Within r2SCAN, with faces that a learned potential relaxed and DFT didn't, AuGa3Y2 (P3m1, no. 156) is found to have a formation energy of a 5 nm particle, from slabs that a learned potential relaxed and DFT didn't of -0.581 eV per atom.
Within r2SCAN+rVV10, GaPdSr2 (R3m, no. 160) is found to have a formation energy of -0.55 eV/atom.
Within HSEsol, Cd16Hg8Mg7Se32Sr (P-42m, no. 111) is found to have a calculated band gap with spin-orbit coupling of 1.39 eV, a density of 5.74 g/cm³ and an energy above competing phases of 28 meV/atom.
AlFe4Zr (F-43m, no. 216) was studied in DFT (r2SCAN), where its largest atomic moment equals 2.30 μB, its magnetisation equals 1.07 T, its size of the spin polarisation at Fermi level equals 22 % and its lead of parallel spins over the best other order equals 72 meV per magnetic atom.
Within DFT (r2SCAN), Ba3O4Sn (Pmn2_1, no. 31) is found to have a volume of 20.3 Å³/atom.
C5HfZr4 (I4/mmm, no. 139) was studied in DFT-PBEsol, where its volume equals 12.6 Å³/atom.
Within hybrid DFT (HSE06), O6Sr2TeZn (C2/m, no. 12) is found to have a calculated least direct gap of 3.46 eV. Experiment gives it a band gap of 4.14 eV (powder, 298 K, diffuse reflectance).
Within DFT (r2SCAN), Cu4Nb5Si4 (I4/m, no. 87) is found to have a volume of 14.3 Å³/atom. As measured, Cu4Nb5Si4 (I4/m) has a volume of 14.38 Å³/atom (diffraction).
Within DFT (r2SCAN), LaYPd4 (F-43m) is found to have a bulk modulus of 122 GPa.
A helium interstitial defect (He_i) in Hf3MgN (Cmcm, no. 63) was studied in DFT (r2SCAN), where its binding energy of one added He atom equals -2.42 eV, its volume that one added He atom takes up equals 5.2 Å³ and its change of the cell's net moment with one He atom added equals 0.00 μB.
Within hybrid DFT (HSE06), C6N6O3 (P6_3/m, no. 176) is found to have a calculated band gap of 5.36 eV.
Within G₀W₀@r2SCAN (with r2SCAN's spin-orbit coupling added), GeI3Tl (Pnma, no. 62) is found to have a calculated least direct gap by G0W0 with spin-orbit coupling of 2.75 eV and a calculated excess of the least direct gap over the band gap by G0W0 with spin-orbit coupling of 0.08 eV.